{"formula": "Ag6InSi", "sg": "P4/mmm, tetragonal", "case": "+1% biaxial strain parallel to (001)", "xc": "r²SCAN", "calculated bandgap [eV]": 0.0}
{"formula": "ZrP2", "sg": "Pnma, orthorhombic", "xc": "RPBE", "electronic DOS in a window of about ±0.4 eV centered on the Fermi energy [states/eV per atom]": 0.172}
{"formula": "β-Li3PO4", "sg": "Pmn2_1, orthorhombic", "case": "uniaxially strained by +1.6% along [001]", "xc": "GGA-PBE", "calculated E_g^dir [eV]": 5.943, "observed": "unstrained Li3PO4 (Pnma): optical gap 8.16 eV (single crystal, 293 K, optical absorption edge at K = 100 cm-1)"}
{"formula": "CoAg2Al", "sg": "P3m1, trigonal", "case": "pressurized to 10 GPa", "xc": "GGA-PBEsol", "remark": "doubtful", "net magnetization [μB per atom]": 0.2}
{"formula": "CdCl2", "sg": "R-3m, rhombohedral", "case": "[1-100], [0001] shear strain component = +4.5%", "xc": "r2SCAN+D3(BJ)", "calculated E_g^dir [eV]": 4.308, "observed": "unstrained CdCl2 (R-3m): band gap 6.4 eV (single crystal, near-normal-incidence reflectance)"}
{"formula": "GaN", "sg": "P-6m2, hexagonal", "xc": "rev-vdW-DF2", "conduction-band effective mass [mₑ]": 0.17, "observed": "GaN (P63mc): electron mass 0.22 m_e (300 K, experimental literature value)"}
{"formula": "Sr3VMoO7", "sg": "I4mm, tetragonal", "xc": "GGA-PBE", "net magnetization [μB per atom]": 0.1}
{"formula": "ordered Ga0.5Al0.5As0.5Sb0.5", "sg": "P3m1, trigonal", "xc": "GW (G0W0@PBE)", "calculated E_g^dir [eV]": 0.730}
{"formula": "Rb2FCl", "sg": "P4/mmm, tetragonal", "xc": "PBE+D3(BJ)", "average volume per atom [Å3/atom]": 31}
{"formula": "PbTiCl3I3", "case": "2D sheet, biaxial in-plane strain ε = -1.6%", "xc": "HSEsol", "calculated E_g^dir [eV]": 2.177}
{"formula": "ordered KTa0.5Nb0.5O3", "sg": "P4/mmm, tetragonal", "xc": "MACE-MPA-0 (machine-learned potential)", "total energy with respect to the Pm structure [meV per atom]": 3.78}
{"formula": "ordered Mg0.25Cd0.75Se", "sg": "P3m1, trigonal", "xc": "MACE-MPA-0 (machine-learned potential)", "arithmetic mean of the Voigt and Reuss shear moduli [GPa]": 14.06, "Young's modulus (Voigt–Reuss–Hill average) [GPa]": 37.80, "second-order elastic constant C11 [GPa]": 60.33, "second-order elastic constant C12 [GPa]": 34.11, "second-order elastic constant C13 [GPa]": 26.65, "second-order elastic constant C33 [GPa]": 69.27}
{"formula": "Sc2InN3", "sg": "P-3m1, trigonal", "case": "+3% biaxial (0001) strain at constant perpendicular cell length", "xc": "CHGNet 0.3.0 (machine-learned potential)", "E(ε) − E(0) [meV per atom]": 24.77, "mean biaxial stress (tension positive) [GPa]": 10.48}
{"formula": "2H-WSe2", "sg": "P63/mmc", "xc": "r2SCAN+D3(BJ)", "average volume per atom [Å3/atom]": 21, "observed": "volume 20.15 Å³/atom (diffraction)"}
{"formula": "ordered Ge0.75Sn0.25", "sg": "P-3m1, trigonal", "case": "-1.6% biaxial strain parallel to (0001)", "xc": "GFN1-xTB (tight binding)", "remark": "without LO-TO splitting", "highest Γ-point phonon frequency [cm^-1]": 246}
{"formula": "Bi2O2Se", "sg": "I4/mmm, tetragonal", "xc": "HSE", "calculated bandgap [eV]": 1.0}